Simulation summary

Calculations on RuCoSi4 (R-3m, rhombohedral) (under 6 GPa pressure) with MACE-MPA-0 (machine-learned potential) (remark: doubtful: it relaxed to a cell whose proportions differ from the given one's by over 8%) yield a volume per atom of 14 A^3/atom.
With PBE, we obtain for sphalerite zinc telluride an optical birefringence (extraordinary minus ordinary) of 0.000.
In the lab, BaS2 (C2/c) shows a band gap of 2.72 eV (nanostructure, diffuse reflectance). With HSE06, we obtain for barium disulfide (C2/c, monoclinic) ([100], [010] shear strain component = +4.5%) a calculated bandgap energy of 2.5 eV.
Experimentally, Co2Si (Pnma) has a volume of 10.89 Å³/atom (diffraction). Calculations on dicobalt silicide (Fm-3m, cubic) with PET-OMat-S (machine-learned potential) yield a volume per atom of 12 A^3/atom.